| formula | symmetry | case | theory | remark | result | lab value |
|---|---|---|---|---|---|---|
| SiCl4 | I-43m | - | HSE06+D3 | - | calculated smallest direct gap 7.677 eV; elastic constant C11 2.41 GPa; elastic constant C12 3.21 GPa; elastic constant C44 3.23 GPa | - |
| Sc2GaAl3 | R-3m | - | GGA-PBEsol | - | volume 17.5 Å³ per atom | - |
| K2CdSnI6 | R3 | - | GGA-PBEsol | - | mean electron effective mass 0.36 electron masses | - |
| Ag2TeI6 | R-3 | - | HSE12s | - | calculated smallest direct gap 2.347 eV | - |
| BaLi2HfSe4 | I-42m | - | LMBJ | - | calculated band gap 2.99 eV | - |
| Zn3STe2 | P3m1 | +0.5% uniaxial strain along [1-100] | PBEsol+D3 | - | mean electron effective mass 0.12 electron masses | - |
| PbTiAs2O8 | C2/m | +4.5% biaxial strain in the (010) plane | vdW-DF2 | - | calculated band gap 2.41 eV | - |
| RbAlP | C2/m | +1.6% uniaxial strain along [010] | DD-r2SCANH | - | calculated band gap 1.34 eV | - |
| Rh3Co4Ni | Pmm2 | - | GGA-PBEsol | - | formation energy 0.06 eV per atom | - |
| CN | Pnnm | - | HSE | - | elastic Debye temperature 1815 K | - |
| Ir2Ta | Pnma | - | GGA-PBEsol | - | formation energy -0.61 eV per atom | - |
| Ta2NbRe4 | C2/m | - | MACE-MPA-0 (machine-learned potential) | - | volume 16.1 Å³ per atom | - |
| Cd4SSe2Te | I-4m2 | - | WC | doubtful: it includes the strain energy of another functional's geometry | formation energy -0.39 eV per atom | - |
| LaTlInSbSe4 | P2/m | - | r²SCAN | - | volume 30.4 Å³ per atom | - |
| Ca2PdZn2 | Immm | - | PET-OMat-S (machine-learned potential) | - | bulk modulus 49 GPa | - |
| Zn3Sb2 | C2/m | +2.4% biaxial strain in the (010) plane | PET-MAD-S 1.6 (machine-learned potential) | - | volume 26.2 Å³ per atom | - |
| RbKP6 | P4/mcc | - | DFT-LDA | doubtful: it includes the strain energy of another functional's geometry | formation energy 0.20 eV per atom | - |
| orthorhombic MgSiN2 | Pna21 | -0.8% uniaxial strain along [001] | GGA-PBEsol | - | volume 10.6 Å³ per atom | - |
| trigonal BaSi2 | P-3m1 | -1.6% uniaxial strain along [11-20] | r²SCAN | - | volume 25.3 Å³ per atom | unstrained BaSi2 (P-3m1): volume 25.20 Å³/atom (diffraction) |
| Sr2CuSb | Fm-3m | - | PET-OMat-S (machine-learned potential) | - | longitudinal speed of sound in a polycrystal 3.458 km/s; transverse speed of sound in a polycrystal 1.974 km/s; elastic Debye temperature 209.1 K | - |
| HfCo2Ga | P42/mmc | - | PET-OMat-S (machine-learned potential) | - | volume 13.9 Å³ per atom | - |
| ZrVW | Imma | -1.2% uniaxial strain along [001] | r²SCAN | - | volume 17.4 Å³ per atom | - |
| RbLi2BrCl2 | Immm | - | DFT-LDA | - | calculated band gap 4.86 eV | - |
| C18H16N2O4 | P-1 | -3% biaxial strain in the (100) plane | vdW-DF-cx | - | calculated band gap 2.64 eV | - |